Simulation summary

tetragonal Al2Cu9Ga (P4/mmm); r2SCAN meta-GGA; atomic volume 12.1 A^3/atom
triclinic C14H16F2O2 (P-1); r2SCAN+rVV10; atomic volume 8.6 A^3/atom
monoclinic Br7Li2Mn2 (C2/m); r2SCAN+U+rVV10; atomic volume 29.3 A^3/atom
triclinic AgBrGaI3 (P1); r2SCAN+rVV10; atomic volume 36.7 A^3/atom
rhombohedral PtRu2Y4 (R-3m); r2SCAN meta-GGA; atomic volume 22.5 A^3/atom
NbNiGe (I4/mmm); r2SCAN meta-GGA; atomic volume 14.3 A^3/atom
SrEuMnO4 (I4mm); r2SCAN+U; atomic volume 12.9 A^3/atom
hexagonal GdO2Y (P63/mmc); r2SCAN meta-GGA; atomic volume 18.3 A^3/atom
orthorhombic CoNbZr (Fddd); r2SCAN meta-GGA; atomic volume 16.6 A^3/atom
Cs3La3US8 (R-3m); r2SCAN+rVV10; atomic volume 33.8 A^3/atom
orthorhombic Pt3SnSr3 (Cmcm); r2SCAN meta-GGA; atomic volume 25.9 A^3/atom
orthorhombic MnPd4V (Pmmm); r2SCAN meta-GGA; atomic volume 14.7 A^3/atom
tetragonal Br5Fr2Mn (I4mm); r2SCAN+U+rVV10; atomic volume 38.8 A^3/atom
triclinic Mo2O12P3 (P1); r2SCAN+U; atomic volume 14.0 A^3/atom
C10H8I3InO2 (P-1); r2SCAN+rVV10; atomic volume 15.6 A^3/atom [lab value: volume 15.97 Å³/atom (123 K, diffraction)]
AlTi4Se8 (F-43m); r2SCAN meta-GGA; atomic volume 22.2 A^3/atom
Mg5Pd4Pt (P4/mmm); r2SCAN meta-GGA; atomic volume 15.6 A^3/atom
cubic AmBr6Fr2Li (Fm-3m); r2SCAN+rVV10; atomic volume 34.4 A^3/atom
trigonal Ba9Br14S2 (P-3); r2SCAN+rVV10; atomic volume 39.3 A^3/atom
CaMg30NiO32 (P4/mmm); r2SCAN+U; atomic volume 9.4 A^3/atom
C18H32N4O4 (P-1); r2SCAN+rVV10; atomic volume 8.4 A^3/atom
monoclinic Cu5O12P2 (P21/c); r2SCAN meta-GGA; atomic volume 10.7 A^3/atom [lab value: volume 11.51 Å³/atom (diffraction)]
Pr6Ti2O6S7 (P21/m); r2SCAN meta-GGA; atomic volume 18.7 A^3/atom [lab value: volume 18.28 Å³/atom (153 K, diffraction)]
monoclinic Li2PmSe4Sm (P2/m); r2SCAN meta-GGA; atomic volume 24.4 A^3/atom